First-principles data

compound; symmetry; case; method; remark; result; measured
MoSeTe; No. 160; +1.2% equibiaxial strain in (0001); optB86b-vdW; -; mean atomic volume 23.1 Å³ per atom; -
cadmium iodide; -; two-dimensional crystal, both in-plane lattice constants changed by +1%; HSE06@PBE; -; calculated VBM–CBM gap 3.39 eV; -
Ir2O8RuTi; No. 35; -; SevenNet-0 (machine-learned potential); -; bulk modulus B 237 GPa; -
AlCTi2 MAX phase; No. 194; -; DFT (LDA); -; DOS within ~0.2 eV of EF 0.339 states/eV per atom; -
O6SnSr2Ti; No. 25; P = 2.5 GPa; DFT (LDA); -; calculated VBM–CBM gap 2.16 eV; -
BaFeH6Sr; No. 216; -; DFT-PBEsol; -; formation energy -0.53 eV/atom; -
B2C3Hf2Ti3; No. 8; -; DFT-PBE; -; calculated VBM–CBM gap 0.00 eV; -
niobium pentoxide; No. 59; -; DFT-HSE06; -; calculated minimum vertical band gap 4.453 eV; Nb2O5 (orthorhombic T-phase, Pbam): band gap = 3.42 eV (powder, UV-vis spectroscopy)
W4S5Se3; Pm; +3% biaxial strain in the (001) plane, other dimensions held; r2SCAN+D3(BJ); -; conduction-band effective mass 0.42 m₀; -
LiPbSn; No. 194; -; DFT-PBEsol; doubtful; DOS within ~0.2 eV of EF 0.456 states/eV per atom; -
ordered In0.5Ga0.5AlO3; No. 146; -; SCAN; -; directional harmonic mean hole mass ⟨1/mh*⟩⁻¹ 1.820 m₀; -
CsNi2Se2; No. 139; -; DFT-PBE; -; mean atomic volume 23.5 Å³ per atom; -
AlLa2O6Sc; No. 123; -; DFT-PBE; -; lowest zone-center optical phonon frequency (negative if imaginary) -113.5 cm-1; -
O6Pb2SnTi; No. 14; -; AM05; -; calculated minimum vertical band gap 1.502 eV; -
PtSi4TiZr2; No. 6; -1% equibiaxial strain in (100); DFT-PBE; -; mean atomic volume 16.1 Å³ per atom; -
CrCuO4Sr2; No. 123; -; PET-OMat-S (machine-learned potential); not the ground state; lowest zone-center optical phonon frequency (negative if imaginary) 115.2 cm-1; -